Be1 Ga2 O4 [No. 148] by r2SCAN, at 300 K with vibrations -> volume at 300 K with vibrations by r2SCAN 11.20 Å³ per atom
Ge4 Nd4 Pb1 Sn1 Zn12 [No. 6] by r2SCAN, at 300 K with vibrations -> volume at 300 K with vibrations by r2SCAN 20.00 Å³ per atom
In1 S4 Sc2 [No. 227] by r2SCAN, at 300 K with vibrations -> volume at 300 K with vibrations by r2SCAN 22.96 Å³ per atom
beryllium aluminate [No. 62] by r2SCAN, at 300 K with vibrations -> volume at 300 K with vibrations by r2SCAN 8.23 Å³ per atom; vs experiment: volume = 8.14 Å³/atom (diffraction)
Ge1 Mn1 O4 [No. 31] by r2SCAN, at 300 K with vibrations -> volume at 300 K with vibrations by r2SCAN 9.33 Å³ per atom
Cd2 Cu3 Zn1 [No. 194] by r2SCAN, at 300 K with vibrations -> volume at 300 K with vibrations by r2SCAN 14.88 Å³ per atom
D019 WCo3 [P63/mmc] by r2SCAN, at 300 K with vibrations -> volume at 300 K with vibrations by r2SCAN 11.61 Å³ per atom; vs experiment: volume = 11.69 Å³/atom (diffraction)
B2 Be1 O4 [No. 9] by r2SCAN, at 300 K with vibrations -> volume at 300 K with vibrations by r2SCAN 7.18 Å³ per atom
Al1 La3 O6 [No. 36] by r2SCAN, at 300 K with vibrations -> volume at 300 K with vibrations by r2SCAN 15.73 Å³ per atom
scheelite hafnium germanate by r2SCAN, at 300 K with vibrations -> volume at 300 K with vibrations by r2SCAN 10.42 Å³ per atom; vs experiment: volume = 10.34 Å³/atom (diffraction)
Co4 Sc3 Ti1 [No. 229] by r2SCAN, at 300 K with vibrations -> volume at 300 K with vibrations by r2SCAN 15.06 Å³ per atom
zinc-blende cadmium oxide by r2SCAN, at 300 K with vibrations -> volume at 300 K with vibrations by r2SCAN 16.37 Å³ per atom; vs experiment: CdO (Fm-3m): volume = 12.94 Å³/atom (diffraction)